{"compound": "SiO2", "space_group": "P6222", "system": "+1% biaxial strain parallel to (11-20)", "method": "PBE+D3(BJ)", "remark": "doubtful", "hole effective mass (harmonic mean over directions) [m_e]": 2.725}
{"compound": "HfTi3Si4", "space_group": "Pm", "system": "+2% biaxial strain in the (001) plane, other dimensions held", "method": "r²SCAN", "DOS within ~0.2 eV of EF [states/eV per atom]": 0.280, "⟨σ∥⟩ (tension positive) [GPa]": 6.993}
{"compound": "Co2BaAsPO8", "space_group": "R3", "system": "(0001) plane strained biaxially by -3%, remaining dimensions unchanged", "method": "PBE", "computed band-gap energy [eV]": 0.00}
{"compound": "SnVTi2Se8", "space_group": "P-3m1", "system": "-2.4% biaxial strain parallel to (0001)", "method": "PBE+D3(BJ)", "volume per atom [Å³ per atom]": 20.8}
{"compound": "Os4CeP12", "space_group": "Im-3", "observed": "optical gap 0.3 eV (filled skutterudite, optical)", "method": "r²SCAN", "computed direct band gap [eV]": 0.346}
{"compound": "InGaN2", "space_group": "P3m1", "system": "at 2 GPa", "observed": "In0.5Ga0.5N (alloy, wurtzite, P63mc): band gap 1.75 eV (film, 295 K, optical absorption)", "method": "r²SCAN", "computed direct band gap [eV]": 0.704}
{"compound": "HfTe2", "space_group": "P-3m1", "method": "LDA", "remark": "without LO-TO splitting", "maximum zone-center phonon frequency (no LO-TO splitting) [cm-1]": 186}
{"compound": "AlP", "space_group": "F-43m", "system": "using the AlAs cell parameters", "observed": "unstrained AlP (F-43m): smallest direct gap 3.6 eV (298 K, at zone centre)", "method": "GW (G0W0 from PBEsol)", "computed direct band gap [eV]": 3.176}